formula & symmetry & system & measured & theory & remark & result \\
\hline
PtSn$_{4}$ & Ccce, No. 68 & - & - & LDA & - & energy of formation -0.33 eV per atom \\
Pt & - & neutral single vacancy (VPt), 27-atom supercell, elemental reference states & Pt (Fm-3m): vacancy formation energy 1.3 eV (approximate value) & PBE & - & defect formation energy 0.64 eV \\
SiO$_{2}$(1 0 0) slab & I4$_{1}$/amd, No. 141 & film 3.5 angstroms in thickness & bulk SiO2 (P42/mnm): optical gap 8.75 eV (single crystal, 290 K, optical absorption threshold) & HSE06@PBE & - & calculated smallest direct gap 7.240 eV \\
BaSrAl$_{2}$As$_{2}$ & Pm, No. 6 & neutral Al monovacancy (VAl) (site 1 of 2), 24-atom supercell, elemental reference states & - & PBEsol & doubtful & defect formation energy -0.24 eV \\
V$_{2}$AlC MAX phase & - & - & band gap 0 eV (MAX phase, a metal, no gap) & SCAN & - & calculated band gap 0.00 eV \\
Co$_{2}$Cu(1 0 0) slab & I4/mmm, No. 139 & film 3.8 angstroms in thickness & - & PW91 & - & calculated band gap 0.00 eV \\
BiSbTe$_{3}$ & C2/m, No. 12 & free-standing 2D crystal, 1-layer & - & HSE03 & - & ionization potential 5.29 eV \\
PaCl$_{5}$ & C2/c, No. 15 & Hf-on-Pa substitution (HfPa), x_Hf = 16.7% & - & r²SCAN+D3(BJ)-ATM & - & net spin moment of the cell 1 μB; largest spin moment on one atom 0.422 μB \\
B1 ScN(1 1 0) slab & - & film 7.9 angstroms in thickness & - & PBEsol & - & mean distance to the nearest neighbour 2.143 Å; distance between the film's outermost nuclei 6.137 Å; shortest distance between two atoms 2.113 Å \\
ordered GaAs$_{0.8}$Sb$_{0.2}$(1 0 0) slab & Imm2, No. 44 & film 6.1 angstroms in thickness & - & PET-OMat-S (machine-learned potential) & - & surface energy 0.54 J/m² \\
MgIr$_{2}$Si & Fm$\bar{3}$m, No. 225 & neutral Si-on-Ir antisite (SiIr), 32-atom supercell, elemental reference states & - & PBEsol & - & defect formation energy 2.36 eV \\
ordered Mg$_{0.5}$Cd$_{0.5}$ & Amm2, No. 38 & - & - & PET-MAD-S 1.6 (machine-learned potential) & doubtful: the cell and its end members may not have kept one structure & energy of mixing from Cd and Mg in the P63/mmc structure -81.85 meV/atom \\